Simulation summary

P2 Sr1 Zn2 (P-3m1), temperature: 300
functional: Boltzmann equation in PET-MAD, on a structure that the potential relaxed and DFT didn't
average phonon thermal conductivity at 300 K from Boltzmann transport with an ML potential: 9.31 W/(m K)
largest eigenvalue of the κl tensor at 300 K (MLIP + BTE): 10.09 W/(m K)
phonon thermal conductivity κph in the direction where it is lowest, from the Boltzmann equation with an ML potential at 300 K: 7.75 W/(m K)
max-to-min anisotropy ratio of the phonon thermal conductivity at 300 K from BTE calculations with a machine-learned force field: 1.30
κL,avg (300 K, isotopically pure, BTE, MLIP): 9.90 W/(m K)
MLIP-predicted mean relative line width of the phonon modes at 300 K from the Peierls-Boltzmann equation: 1.89 %

Ga1 In1 O3 (P6_3/mmc), temperature: 300
functional: Boltzmann equation in PET-MAD, on a structure that the potential relaxed and DFT didn't
average phonon thermal conductivity at 300 K from Boltzmann transport with an ML potential: 22.70 W/(m K)
largest eigenvalue of the κl tensor at 300 K (MLIP + BTE): 24.80 W/(m K)
phonon thermal conductivity κph in the direction where it is lowest, from the Boltzmann equation with an ML potential at 300 K: 18.49 W/(m K)
max-to-min anisotropy ratio of the phonon thermal conductivity at 300 K from BTE calculations with a machine-learned force field: 1.34
κL,avg (300 K, isotopically pure, BTE, MLIP): 22.84 W/(m K)
MLIP-predicted mean relative line width of the phonon modes at 300 K from the Peierls-Boltzmann equation: 1.50 %

Mg1 O2 Zn1 (Pna2_1), temperature: 300, grain: 20
functional: Boltzmann equation in PET-MAD, on a structure that the potential relaxed and DFT didn't
average phonon thermal conductivity at 300 K from Boltzmann transport with an ML potential: 24.85 W/(m K)
largest eigenvalue of the κl tensor at 300 K (MLIP + BTE): 27.77 W/(m K)
phonon thermal conductivity κph in the direction where it is lowest, from the Boltzmann equation with an ML potential at 300 K: 22.42 W/(m K)
max-to-min anisotropy ratio of the phonon thermal conductivity at 300 K from BTE calculations with a machine-learned force field: 1.24
κL,avg (300 K, isotopically pure, BTE, MLIP): 26.24 W/(m K)
MLIP-predicted mean relative line width of the phonon modes at 300 K from the Peierls-Boltzmann equation: 0.86 %

stannite Cu2HgSiTe4 (I-42m), temperature: 300
functional: Boltzmann equation in PET-MAD, on a structure that the potential relaxed and DFT didn't
average phonon thermal conductivity at 300 K from Boltzmann transport with an ML potential: 2.96 W/(m K)
largest eigenvalue of the κl tensor at 300 K (MLIP + BTE): 3.06 W/(m K)
phonon thermal conductivity κph in the direction where it is lowest, from the Boltzmann equation with an ML potential at 300 K: 2.77 W/(m K)
max-to-min anisotropy ratio of the phonon thermal conductivity at 300 K from BTE calculations with a machine-learned force field: 1.11
κL,avg (300 K, isotopically pure, BTE, MLIP): 2.99 W/(m K)
MLIP-predicted mean relative line width of the phonon modes at 300 K from the Peierls-Boltzmann equation: 1.84 %

calcite-type CrBO3, temperature: 300
functional: Boltzmann equation in PET-OMat, on a structure that the potential relaxed and DFT didn't
remark: without scattering by spins
average phonon thermal conductivity at 300 K from Boltzmann transport with an ML potential: 49.15 W/(m K)
largest eigenvalue of the κl tensor at 300 K (MLIP + BTE): 49.40 W/(m K)
phonon thermal conductivity κph in the direction where it is lowest, from the Boltzmann equation with an ML potential at 300 K: 48.67 W/(m K)
max-to-min anisotropy ratio of the phonon thermal conductivity at 300 K from BTE calculations with a machine-learned force field: 1.01
κL,avg (300 K, isotopically pure, BTE, MLIP): 50.22 W/(m K)
κph(300 K) along a from Boltzmann transport with a machine-learned force field: 49.40 W/(m K)

Be2 Te3 Zn1 (Cmc2_1), temperature: 300
functional: Boltzmann equation in PET-MAD, on a structure that the potential relaxed and DFT didn't
average phonon thermal conductivity at 300 K from Boltzmann transport with an ML potential: 17.60 W/(m K)
largest eigenvalue of the κl tensor at 300 K (MLIP + BTE): 19.78 W/(m K)
phonon thermal conductivity κph in the direction where it is lowest, from the Boltzmann equation with an ML potential at 300 K: 15.48 W/(m K)
max-to-min anisotropy ratio of the phonon thermal conductivity at 300 K from BTE calculations with a machine-learned force field: 1.28
κL,avg (300 K, isotopically pure, BTE, MLIP): 19.07 W/(m K)
MLIP-predicted mean relative line width of the phonon modes at 300 K from the Peierls-Boltzmann equation: 0.66 %

As2Te2Se (P21/c), temperature: 300
functional: Boltzmann equation in PET-MAD, on a structure that the potential relaxed and DFT didn't
average phonon thermal conductivity at 300 K from Boltzmann transport with an ML potential: 1.38 W/(m K)
largest eigenvalue of the κl tensor at 300 K (MLIP + BTE): 2.31 W/(m K)
phonon thermal conductivity κph in the direction where it is lowest, from the Boltzmann equation with an ML potential at 300 K: 0.46 W/(m K)
max-to-min anisotropy ratio of the phonon thermal conductivity at 300 K from BTE calculations with a machine-learned force field: 4.98
κL,avg (300 K, isotopically pure, BTE, MLIP): 1.39 W/(m K)
MLIP-predicted mean relative line width of the phonon modes at 300 K from the Peierls-Boltzmann equation: 1.73 %

Al4 Ge3 Os4 (P-4c2), temperature: 300
functional: Boltzmann equation in PET-MAD, on a structure that the potential relaxed and DFT didn't
average phonon thermal conductivity at 300 K from Boltzmann transport with an ML potential: 2.84 W/(m K)
largest eigenvalue of the κl tensor at 300 K (MLIP + BTE): 3.14 W/(m K)
phonon thermal conductivity κph in the direction where it is lowest, from the Boltzmann equation with an ML potential at 300 K: 2.23 W/(m K)
max-to-min anisotropy ratio of the phonon thermal conductivity at 300 K from BTE calculations with a machine-learned force field: 1.41
κL,avg (300 K, isotopically pure, BTE, MLIP): 2.86 W/(m K)
MLIP-predicted mean relative line width of the phonon modes at 300 K from the Peierls-Boltzmann equation: 1.46 %

B2 O6 Sr1 V1 (R-3), temperature: 300, grain: 50
functional: Boltzmann equation in PET-OMat, on a structure that the potential relaxed and DFT didn't
average phonon thermal conductivity at 300 K from Boltzmann transport with an ML potential: 4.53 W/(m K)
largest eigenvalue of the κl tensor at 300 K (MLIP + BTE): 4.88 W/(m K)
phonon thermal conductivity κph in the direction where it is lowest, from the Boltzmann equation with an ML potential at 300 K: 3.83 W/(m K)
max-to-min anisotropy ratio of the phonon thermal conductivity at 300 K from BTE calculations with a machine-learned force field: 1.28
κL,avg (300 K, isotopically pure, BTE, MLIP): 4.57 W/(m K)
MLIP-predicted mean relative line width of the phonon modes at 300 K from the Peierls-Boltzmann equation: 2.39 %

F6 Mn1 Si1 (R-3), temperature: 300
functional: Boltzmann equation in PET-OMat, on a structure that the potential relaxed and DFT didn't
average phonon thermal conductivity at 300 K from Boltzmann transport with an ML potential: 2.51 W/(m K)
largest eigenvalue of the κl tensor at 300 K (MLIP + BTE): 2.95 W/(m K)
phonon thermal conductivity κph in the direction where it is lowest, from the Boltzmann equation with an ML potential at 300 K: 2.30 W/(m K)
max-to-min anisotropy ratio of the phonon thermal conductivity at 300 K from BTE calculations with a machine-learned force field: 1.28
κL,avg (300 K, isotopically pure, BTE, MLIP): 2.52 W/(m K)
MLIP-predicted mean relative line width of the phonon modes at 300 K from the Peierls-Boltzmann equation: 3.07 %

Ge3 O12 Sc2 Sr3 (Ia-3d), temperature: 300
functional: Boltzmann equation in PET-MAD, on a structure that the potential relaxed and DFT didn't
average phonon thermal conductivity at 300 K from Boltzmann transport with an ML potential: 6.47 W/(m K)
largest eigenvalue of the κl tensor at 300 K (MLIP + BTE): 6.47 W/(m K)
phonon thermal conductivity κph in the direction where it is lowest, from the Boltzmann equation with an ML potential at 300 K: 6.47 W/(m K)
max-to-min anisotropy ratio of the phonon thermal conductivity at 300 K from BTE calculations with a machine-learned force field: 1.00
κL,avg (300 K, isotopically pure, BTE, MLIP): 6.50 W/(m K)
MLIP-predicted mean relative line width of the phonon modes at 300 K from the Peierls-Boltzmann equation: 1.29 %

Ca1 Mn1 O6 Te1 (P312), temperature: 300
functional: Boltzmann equation in PET-OMat, on a structure that the potential relaxed and DFT didn't
average phonon thermal conductivity at 300 K from Boltzmann transport with an ML potential: 8.53 W/(m K)
largest eigenvalue of the κl tensor at 300 K (MLIP + BTE): 10.82 W/(m K)
phonon thermal conductivity κph in the direction where it is lowest, from the Boltzmann equation with an ML potential at 300 K: 3.95 W/(m K)
max-to-min anisotropy ratio of the phonon thermal conductivity at 300 K from BTE calculations with a machine-learned force field: 2.74
κL,avg (300 K, isotopically pure, BTE, MLIP): 8.66 W/(m K)
MLIP-predicted mean relative line width of the phonon modes at 300 K from the Peierls-Boltzmann equation: 1.00 %

Ge2Si4As (P-3m1), temperature: 300
functional: Boltzmann equation in PET-MAD, on a structure that the potential relaxed and DFT didn't
average phonon thermal conductivity at 300 K from Boltzmann transport with an ML potential: 29.60 W/(m K)
largest eigenvalue of the κl tensor at 300 K (MLIP + BTE): 43.04 W/(m K)
phonon thermal conductivity κph in the direction where it is lowest, from the Boltzmann equation with an ML potential at 300 K: 2.71 W/(m K)
max-to-min anisotropy ratio of the phonon thermal conductivity at 300 K from BTE calculations with a machine-learned force field: 15.87
κL,avg (300 K, isotopically pure, BTE, MLIP): 33.06 W/(m K)
MLIP-predicted mean relative line width of the phonon modes at 300 K from the Peierls-Boltzmann equation: 0.34 %

Cd1 La1 O1 P1 (R-3m), temperature: 300
functional: Boltzmann equation in PET-MAD, on a structure that the potential relaxed and DFT didn't
average phonon thermal conductivity at 300 K from Boltzmann transport with an ML potential: 4.20 W/(m K)
largest eigenvalue of the κl tensor at 300 K (MLIP + BTE): 4.85 W/(m K)
phonon thermal conductivity κph in the direction where it is lowest, from the Boltzmann equation with an ML potential at 300 K: 2.92 W/(m K)
max-to-min anisotropy ratio of the phonon thermal conductivity at 300 K from BTE calculations with a machine-learned force field: 1.66
κL,avg (300 K, isotopically pure, BTE, MLIP): 4.25 W/(m K)
MLIP-predicted mean relative line width of the phonon modes at 300 K from the Peierls-Boltzmann equation: 2.65 %

Ge1 Mg1 N2 (I-42d), temperature: 300
functional: Boltzmann equation in PET-MAD, on a structure that the potential relaxed and DFT didn't
average phonon thermal conductivity at 300 K from Boltzmann transport with an ML potential: 62.45 W/(m K)
largest eigenvalue of the κl tensor at 300 K (MLIP + BTE): 64.44 W/(m K)
phonon thermal conductivity κph in the direction where it is lowest, from the Boltzmann equation with an ML potential at 300 K: 61.45 W/(m K)
max-to-min anisotropy ratio of the phonon thermal conductivity at 300 K from BTE calculations with a machine-learned force field: 1.05
κL,avg (300 K, isotopically pure, BTE, MLIP): 70.03 W/(m K)
MLIP-predicted mean relative line width of the phonon modes at 300 K from the Peierls-Boltzmann equation: 0.36 %

O3 Y2 (Ia-3), temperature: 300
functional: Boltzmann equation in PET-MAD, on a structure that the potential relaxed and DFT didn't
average phonon thermal conductivity at 300 K from Boltzmann transport with an ML potential: 12.29 W/(m K)
largest eigenvalue of the κl tensor at 300 K (MLIP + BTE): 12.29 W/(m K)
phonon thermal conductivity κph in the direction where it is lowest, from the Boltzmann equation with an ML potential at 300 K: 12.29 W/(m K)
max-to-min anisotropy ratio of the phonon thermal conductivity at 300 K from BTE calculations with a machine-learned force field: 1.00
κL,avg (300 K, isotopically pure, BTE, MLIP): 12.29 W/(m K)
MLIP-predicted mean relative line width of the phonon modes at 300 K from the Peierls-Boltzmann equation: 1.36 %
measured: thermal conductivity 14.8 W/(m K) (polycrystal, 99.99% dense, 295 K, laser flash)

KNaMgSiO4 (Pca21), temperature: 300
functional: Boltzmann equation in PET-MAD, on a structure that the potential relaxed and DFT didn't
average phonon thermal conductivity at 300 K from Boltzmann transport with an ML potential: 1.70 W/(m K)
κL,avg (300 K, isotopically pure, BTE, MLIP): 1.70 W/(m K)
MLIP-predicted mean relative line width of the phonon modes at 300 K from the Peierls-Boltzmann equation: 3.70 %
coherence (tunnelling) conductivity normalised to total κL at 300 K (BTE, MLIP force constants): 44.00 %
Γ_4ph/Γ_total of heat-carrying modes (300 K, BTE, ML potential): 14.0 %
κ-weighted median phonon MFP (MLIP, BTE, 300 K): 13.8 nm

CeHf7O16 (P1), temperature: 300
functional: Boltzmann equation in PET-OMat, on a structure that the potential relaxed and DFT didn't
average phonon thermal conductivity at 300 K from Boltzmann transport with an ML potential: 4.42 W/(m K)
largest eigenvalue of the κl tensor at 300 K (MLIP + BTE): 5.15 W/(m K)
phonon thermal conductivity κph in the direction where it is lowest, from the Boltzmann equation with an ML potential at 300 K: 3.62 W/(m K)
max-to-min anisotropy ratio of the phonon thermal conductivity at 300 K from BTE calculations with a machine-learned force field: 1.42
κL,avg (300 K, isotopically pure, BTE, MLIP): 4.43 W/(m K)
MLIP-predicted mean relative line width of the phonon modes at 300 K from the Peierls-Boltzmann equation: 2.47 %

N4 Si1 W1 Zn1 (I-4), temperature: 300
functional: Boltzmann equation in PET-MAD, on a structure that the potential relaxed and DFT didn't
average phonon thermal conductivity at 300 K from Boltzmann transport with an ML potential: 27.89 W/(m K)
largest eigenvalue of the κl tensor at 300 K (MLIP + BTE): 38.77 W/(m K)
phonon thermal conductivity κph in the direction where it is lowest, from the Boltzmann equation with an ML potential at 300 K: 22.45 W/(m K)
max-to-min anisotropy ratio of the phonon thermal conductivity at 300 K from BTE calculations with a machine-learned force field: 1.73
κL,avg (300 K, isotopically pure, BTE, MLIP): 28.97 W/(m K)
MLIP-predicted mean relative line width of the phonon modes at 300 K from the Peierls-Boltzmann equation: 1.25 %

As24 B22 Be1 Ge1 (Pmm2), temperature: 300
functional: Boltzmann equation in PET-MAD, on a structure that the potential relaxed and DFT didn't
average phonon thermal conductivity at 300 K from Boltzmann transport with an ML potential: 167.24 W/(m K)
largest eigenvalue of the κl tensor at 300 K (MLIP + BTE): 223.73 W/(m K)
phonon thermal conductivity κph in the direction where it is lowest, from the Boltzmann equation with an ML potential at 300 K: 123.95 W/(m K)
max-to-min anisotropy ratio of the phonon thermal conductivity at 300 K from BTE calculations with a machine-learned force field: 1.81
κL,avg (300 K, isotopically pure, BTE, MLIP): 177.32 W/(m K)
MLIP-predicted mean relative line width of the phonon modes at 300 K from the Peierls-Boltzmann equation: 0.05 %

trigonal Y2O2S, temperature: 300
functional: Boltzmann equation in PET-MAD, on a structure that the potential relaxed and DFT didn't
average phonon thermal conductivity at 300 K from Boltzmann transport with an ML potential: 13.92 W/(m K)
largest eigenvalue of the κl tensor at 300 K (MLIP + BTE): 15.44 W/(m K)
phonon thermal conductivity κph in the direction where it is lowest, from the Boltzmann equation with an ML potential at 300 K: 10.89 W/(m K)
max-to-min anisotropy ratio of the phonon thermal conductivity at 300 K from BTE calculations with a machine-learned force field: 1.42
κL,avg (300 K, isotopically pure, BTE, MLIP): 13.99 W/(m K)
MLIP-predicted mean relative line width of the phonon modes at 300 K from the Peierls-Boltzmann equation: 1.16 %

La2Sn2O7 pyrochlore, temperature: 300
functional: Boltzmann equation in PET-MAD, on a structure that the potential relaxed and DFT didn't
average phonon thermal conductivity at 300 K from Boltzmann transport with an ML potential: 5.88 W/(m K)
largest eigenvalue of the κl tensor at 300 K (MLIP + BTE): 5.88 W/(m K)
phonon thermal conductivity κph in the direction where it is lowest, from the Boltzmann equation with an ML potential at 300 K: 5.88 W/(m K)
max-to-min anisotropy ratio of the phonon thermal conductivity at 300 K from BTE calculations with a machine-learned force field: 1.00
κL,avg (300 K, isotopically pure, BTE, MLIP): 5.90 W/(m K)
MLIP-predicted mean relative line width of the phonon modes at 300 K from the Peierls-Boltzmann equation: 2.20 %

VOF3 (Cc), temperature: 300
functional: Boltzmann equation in PET-MAD, on a structure that the potential relaxed and DFT didn't
average phonon thermal conductivity at 300 K from Boltzmann transport with an ML potential: 1.73 W/(m K)
largest eigenvalue of the κl tensor at 300 K (MLIP + BTE): 2.73 W/(m K)
phonon thermal conductivity κph in the direction where it is lowest, from the Boltzmann equation with an ML potential at 300 K: 1.14 W/(m K)
max-to-min anisotropy ratio of the phonon thermal conductivity at 300 K from BTE calculations with a machine-learned force field: 2.40
κL,avg (300 K, isotopically pure, BTE, MLIP): 1.73 W/(m K)
MLIP-predicted mean relative line width of the phonon modes at 300 K from the Peierls-Boltzmann equation: 4.60 %

As2 Mg2 Zn1 (I4_1/acd), temperature: 300
functional: Boltzmann equation in PET-MAD, on a structure that the potential relaxed and DFT didn't
average phonon thermal conductivity at 300 K from Boltzmann transport with an ML potential: 0.97 W/(m K)
largest eigenvalue of the κl tensor at 300 K (MLIP + BTE): 1.11 W/(m K)
phonon thermal conductivity κph in the direction where it is lowest, from the Boltzmann equation with an ML potential at 300 K: 0.71 W/(m K)
max-to-min anisotropy ratio of the phonon thermal conductivity at 300 K from BTE calculations with a machine-learned force field: 1.57
κL,avg (300 K, isotopically pure, BTE, MLIP): 0.98 W/(m K)
MLIP-predicted mean relative line width of the phonon modes at 300 K from the Peierls-Boltzmann equation: 3.35 %

Ge1 O2 (P4_2/mnm), temperature: 300
functional: Boltzmann equation in PET-MAD, on a structure that the potential relaxed and DFT didn't
average phonon thermal conductivity at 300 K from Boltzmann transport with an ML potential: 44.15 W/(m K)
largest eigenvalue of the κl tensor at 300 K (MLIP + BTE): 58.33 W/(m K)
phonon thermal conductivity κph in the direction where it is lowest, from the Boltzmann equation with an ML potential at 300 K: 37.07 W/(m K)
max-to-min anisotropy ratio of the phonon thermal conductivity at 300 K from BTE calculations with a machine-learned force field: 1.57
κL,avg (300 K, isotopically pure, BTE, MLIP): 46.58 W/(m K)
MLIP-predicted mean relative line width of the phonon modes at 300 K from the Peierls-Boltzmann equation: 0.87 %
measured: Ge1 O2 (P42/mnm): thermal conductivity 52.9 W/(m K) (film, 1100 nm, along c, 300 K, time-domain thermoreflectance)

As2 Co2 Ni1 O8 (Cmce), temperature: 300
functional: Boltzmann equation in PET-OMat, on a structure that the potential relaxed and DFT didn't
remark: without scattering by spins
average phonon thermal conductivity at 300 K from Boltzmann transport with an ML potential: 7.08 W/(m K)
largest eigenvalue of the κl tensor at 300 K (MLIP + BTE): 7.56 W/(m K)
phonon thermal conductivity κph in the direction where it is lowest, from the Boltzmann equation with an ML potential at 300 K: 6.63 W/(m K)
max-to-min anisotropy ratio of the phonon thermal conductivity at 300 K from BTE calculations with a machine-learned force field: 1.14
κL,avg (300 K, isotopically pure, BTE, MLIP): 7.10 W/(m K)
κph(300 K) along a from Boltzmann transport with a machine-learned force field: 7.03 W/(m K)

As1 In2 P1 (P-4m2), temperature: 300
functional: Boltzmann equation in PET-MAD, on a structure that the potential relaxed and DFT didn't
average phonon thermal conductivity at 300 K from Boltzmann transport with an ML potential: 38.35 W/(m K)
largest eigenvalue of the κl tensor at 300 K (MLIP + BTE): 39.26 W/(m K)
phonon thermal conductivity κph in the direction where it is lowest, from the Boltzmann equation with an ML potential at 300 K: 36.52 W/(m K)
max-to-min anisotropy ratio of the phonon thermal conductivity at 300 K from BTE calculations with a machine-learned force field: 1.07
κL,avg (300 K, isotopically pure, BTE, MLIP): 38.42 W/(m K)
MLIP-predicted mean relative line width of the phonon modes at 300 K from the Peierls-Boltzmann equation: 0.98 %

Co5 Hf4 Li1 Sb4 Te2 Ti1 (P3m1), temperature: 300
functional: Boltzmann equation in PET-MAD, on a structure that the potential relaxed and DFT didn't
average phonon thermal conductivity at 300 K from Boltzmann transport with an ML potential: 3.38 W/(m K)
largest eigenvalue of the κl tensor at 300 K (MLIP + BTE): 4.76 W/(m K)
phonon thermal conductivity κph in the direction where it is lowest, from the Boltzmann equation with an ML potential at 300 K: 0.63 W/(m K)
max-to-min anisotropy ratio of the phonon thermal conductivity at 300 K from BTE calculations with a machine-learned force field: 7.52
κL,avg (300 K, isotopically pure, BTE, MLIP): 3.42 W/(m K)
MLIP-predicted mean relative line width of the phonon modes at 300 K from the Peierls-Boltzmann equation: 1.75 %

Ag1 S2 Tl1 (I-42d), temperature: 300
functional: Boltzmann equation in PET-MAD, on a structure that the potential relaxed and DFT didn't
average phonon thermal conductivity at 300 K from Boltzmann transport with an ML potential: 1.28 W/(m K)
largest eigenvalue of the κl tensor at 300 K (MLIP + BTE): 1.44 W/(m K)
phonon thermal conductivity κph in the direction where it is lowest, from the Boltzmann equation with an ML potential at 300 K: 1.21 W/(m K)
max-to-min anisotropy ratio of the phonon thermal conductivity at 300 K from BTE calculations with a machine-learned force field: 1.19
κL,avg (300 K, isotopically pure, BTE, MLIP): 1.29 W/(m K)
MLIP-predicted mean relative line width of the phonon modes at 300 K from the Peierls-Boltzmann equation: 3.60 %

gamma-CoV2O6 (P-1), temperature: 300
functional: Boltzmann equation in PET-OMat, on a structure that the potential relaxed and DFT didn't
remark: without scattering by spins
average phonon thermal conductivity at 300 K from Boltzmann transport with an ML potential: 3.30 W/(m K)
largest eigenvalue of the κl tensor at 300 K (MLIP + BTE): 3.95 W/(m K)
phonon thermal conductivity κph in the direction where it is lowest, from the Boltzmann equation with an ML potential at 300 K: 2.81 W/(m K)
max-to-min anisotropy ratio of the phonon thermal conductivity at 300 K from BTE calculations with a machine-learned force field: 1.40
κL,avg (300 K, isotopically pure, BTE, MLIP): 3.31 W/(m K)
κph(300 K) along a from Boltzmann transport with a machine-learned force field: 3.59 W/(m K)

As1 Cd1 Sb1 (I2_12_12_1), temperature: 300
functional: Boltzmann equation in PET-MAD, on a structure that the potential relaxed and DFT didn't
average phonon thermal conductivity at 300 K from Boltzmann transport with an ML potential: 2.43 W/(m K)
largest eigenvalue of the κl tensor at 300 K (MLIP + BTE): 3.30 W/(m K)
phonon thermal conductivity κph in the direction where it is lowest, from the Boltzmann equation with an ML potential at 300 K: 1.94 W/(m K)
max-to-min anisotropy ratio of the phonon thermal conductivity at 300 K from BTE calculations with a machine-learned force field: 1.70
κL,avg (300 K, isotopically pure, BTE, MLIP): 2.44 W/(m K)
MLIP-predicted mean relative line width of the phonon modes at 300 K from the Peierls-Boltzmann equation: 2.31 %

Ba1 Mg1 O6 Pt2 (P-31m), temperature: 300
functional: Boltzmann equation in PET-MAD, on a structure that the potential relaxed and DFT didn't
average phonon thermal conductivity at 300 K from Boltzmann transport with an ML potential: 6.74 W/(m K)
largest eigenvalue of the κl tensor at 300 K (MLIP + BTE): 9.27 W/(m K)
phonon thermal conductivity κph in the direction where it is lowest, from the Boltzmann equation with an ML potential at 300 K: 1.70 W/(m K)
max-to-min anisotropy ratio of the phonon thermal conductivity at 300 K from BTE calculations with a machine-learned force field: 5.46
κL,avg (300 K, isotopically pure, BTE, MLIP): 6.93 W/(m K)
MLIP-predicted mean relative line width of the phonon modes at 300 K from the Peierls-Boltzmann equation: 1.54 %